HSE06+D3 run on skutterudite RhSb3 finished: a-axis lattice constant = 9.121 angstrom [experiment: a = 9.22 Å (skutterudite, X-ray diffraction)]
r2SCAN+D4 run on ZrSiS (space group P4/nmm, No. 129) finished: bulk modulus = 137 GPa [experiment: bulk modulus = 141 GPa (tetragonal PbFCl-type, high-pressure synchrotron XRD)]
HSE06 run on CrB (space group Cmcm) (remark: in its own antiferromagnetic order) finished: magnetic moment = 0.00 μ_B/atom
BEEF-vdW run on CuAl2-type NiZr2 finished: spin moment per Ni atom = 0.00 μB
r²SCAN run on FeTi (space group Pm-3m, No. 221) finished: elastic constant C33 = 426 GPa, elastic constant C44 = 93.1 GPa, elastic constant C66 = 93.1 GPa [experiment: C44 = 74.9 GPa (B2 (CsCl type), ultrasonic resonance and velocity)]
revPBE run on LaCsP4O12 (space group P2_1, No. 4) finished: a-axis lattice constant = 7.397 angstrom, lattice parameter b = 9.521 angstrom, unit-cell edge length c = 9.082 angstrom, interaxial angle β = 99.62 °
RPBE run on Na2B8O13 (space group P2_1/c, No. 14) (remark: it relaxed far from the starting structure) finished: computed energy band gap = 5.50 eV
G0W0@r2SCAN run on In2Na2GeS6 (space group Cc, No. 9), structure relaxed with r2SCAN+rVV10 finished: computed energy band gap = 4.09 eV [experiment: band gap = 3.17 eV (powder, 298 K, UV-vis diffuse reflectance)]
r2SCAN, corrected for spin-orbit coupling run on half-Heusler SnNiTi (space group F-43m, No. 216) finished: computed energy band gap = 0.54 eV
PBE+D3 run on rock-salt GdAs finished: magnetic moment = 3.50 μ_B/atom
r2SCAN+rVV10 run on chalcopyrite AlAgS2 finished: E_form = -0.90 eV/atom
rVV10 run on CrCs2O4 (space group Pnma, No. 62) finished: computed energy band gap = 2.98 eV